DFT results

| crystal | symmetry | system | theory | remark | average volume per atom [A^3/atom] | measured |
|---|---|---|---|---|---|---|
| scheelite-type barium tungstate | - | +1% biaxial strain in the (100) plane | HSE06 hybrid DFT | - | 17 | - |
| AlIrU | #189 | - | r2SCAN meta-GGA | doubtful | 19 | - |
| Al$_{2}$Ta | #70 | - | PET-OMat-S (machine-learned potential) | - | 17 | - |
| cesium manganese bromide | #194 | +1% biaxial strain in the (0001) plane | r2SCAN meta-GGA | not the ground state | 34 | unstrained CsMnBr3 (P63/mmc): volume = 32.76 Å³/atom (diffraction) |